DFT results

Within HSE06, Mg2RuH6 in Fm-3m, No. 225 is found to have a calculated E_gap of 4.53 eV.
Within HSE06, gamma-Na2BeF4 is found to have a calculated E_gap of 9.23 eV.
Within HSE06, BaCaSn2O6 in P4/mmm, No. 123 is found to have a calculated E_gap of 3.00 eV.
Within G0W0 with spin-orbit coupling, Sr2WO5 in P1, No. 1 is found to have a calculated E_gap of 4.90 eV. Measurements on Sr2WO5 (Pna21) find a band gap of 4.0 eV (powder, UV-vis diffuse reflectance).
Within r2SCAN+U, Fe2SiO4 in Pnma, No. 62 is found to have a calculated E_gap of 2.49 eV.
Cs4InI5 in P4, No. 75 was studied in HSE06, where its calculated E_gap equals 3.46 eV.
Within r2SCAN, TiSn(BO3)2 in R-3, No. 148 is found to have a calculated E_gap of 2.18 eV.
Within HSE06, Sb3AsTe3 in P21/m, No. 11 is found to have a calculated E_gap of 0.00 eV.
NaLaO2 in R-3m was studied in HSE06, where its calculated E_gap equals 5.41 eV.
Within HSE06, kurnakovite (MgB3O3(OH)5·5H2O) is found to have a calculated E_gap of 7.10 eV.
Ba3Sc2O5Te in P4/mmm, No. 123 was studied in HSE06, where its calculated E_gap equals 2.73 eV.
Within HSE06, CsSmMnSe3 in Cmcm (remark: 4f levels left out) is found to have a calculated E_gap of 2.88 eV.
Within r2SCAN+rVV10, RbAg2Cl3 in Cmcm, No. 63 is found to have a calculated E_gap of 2.59 eV.
LiSrPO4 in P61, No. 169 was studied in HSE06, where its calculated E_gap equals 7.06 eV.
Cu2HgSiSeS3 in Cm, No. 8 was studied in DD-r2SCANH with spin-orbit coupling, where its calculated E_gap equals 1.29 eV.
Within HSE06, ordered ZnSe0.8S0.2 in R3m, No. 160 is found to have a calculated E_gap of 2.46 eV. Experimentally, ZnSe0.8S0.2 (P63mc) has a band gap of 2.84 eV (nanostructure, UV-vis absorption edge).